{"compound": "VLiO2", "space_group": "I4_1/amd, no. 141", "system": "+2.4% uniaxial strain along [110], other dimensions held", "method": "PBE", "magnetic moment per atom [μB per atom]": 0.00}
{"compound": "Ga2NSb", "space_group": "R3m", "method": "PET-MAD-S 1.6 (machine-learned potential)", "ΔE_f [eV/atom]": 0.12}
{"compound": "MoTaHfC3", "space_group": "C2/c, no. 15", "method": "PBE", "a-axis lattice constant [Å]": 5.510, "unit-cell parameter b [Å]": 9.522, "cell length c [Å]": 5.499, "ρ [g/cc]": 12.00, "average distance from each atom to its closest neighbor [Å]": 2.219, "conventional unit cell angle β [deg]": 109.5}
{"compound": "Mn2SrO4", "space_group": "C2/c, no. 15", "method": "WC", "direction-averaged hole mass m_h (harmonic mean) [m₀]": 2.165, "maximum spin magnetic moment on a single atom [Bohr magnetons]": 3.570}
{"compound": "CdGeAs2", "space_group": "Aem2, no. 39", "method": "r2SCAN+rVV10", "calculated band gap [eV]": 0.00, "observed": "CdGeAs2 (I-42d): band gap 0.53 eV (0 K)"}
{"compound": "beta-Ge3N4", "space_group": "P6_3/m, no. 176", "method": "PBEsol", "remark": "without LO-TO splitting", "highest phonon wavenumber at q = 0 (without LO–TO splitting) [cm⁻¹]": 890, "observed": "Ge3N4 (Fd-3m): highest zone-centre phonon 856 cm⁻¹ (powder, Raman spectroscopy)"}
{"compound": "RuCoNi", "space_group": "P3m1", "method": "PET-OMat-S (machine-learned potential)", "Hill shear modulus [GPa]": 111.6, "VRH-averaged elastic modulus E [GPa]": 282.6, "C11 [GPa]": 390.8, "C12 [GPa]": 143.3, "C13 [GPa]": 94.69, "C33 [GPa]": 372.2}
{"compound": "trigonal ZrLi2F6", "system": "+1% biaxial strain in the (0001) plane, other dimensions held", "method": "RPBE", "calculated band gap [eV]": 6.92}
{"compound": "Al5Cu", "space_group": "P-3m1, no. 164", "method": "PBEsol", "V/N [Å³/atom]": 15.3}
{"compound": "Ti2CO2", "space_group": "I4/mmm, no. 139", "system": "at 6 GPa", "method": "PBEsol+D3(BJ)-ATM", "V/N [Å³/atom]": 11.0}
{"compound": "VS2", "space_group": "P-3m1, no. 164", "method": "PBE+D3(BJ)", "V/N [Å³/atom]": 16.0}
{"compound": "Hg3K2Si2S8", "space_group": "C2, no. 5", "method": "r2SCAN+D3(BJ)", "electron band mass [m₀]": 0.45}
{"compound": "Cd3Pd", "space_group": "Pm-3m, no. 221", "system": "+3% uniaxial strain along [001], other dimensions held", "method": "vdW-DF2", "DOS near E_F (about ±0.2 eV) [states/eV per atom]": 0.343, "mean Fermi velocity ⟨v_F⟩ [10⁵ m/s]": 11.16, "strain-induced change in total energy [meV atom⁻¹]": 4.514, "uniaxial stress (+ tensile, − compressive) [GPa]": 2.014}
{"compound": "Zn4CuMgO6", "space_group": "P3m1, no. 156", "system": "-3% biaxial strain in the (0001) plane", "method": "PBE", "a-axis lattice constant [Å]": 3.181, "cell length c [Å]": 16.26, "ρ [g/cc]": 5.190, "average distance from each atom to its closest neighbor [Å]": 1.970, "d_min(O–first shell) [Å]": 1.949, "maximum first-shell bond length around oxygen [Å]": 2.014}
{"compound": "SrSc2HfO6", "space_group": "Pmc21", "method": "r²SCAN", "electron band mass [m₀]": 1.37}
{"compound": "Cu3Os", "space_group": "P4/mmm, no. 123", "method": "PET-OMat-S (machine-learned potential)", "V/N [Å³/atom]": 12.6}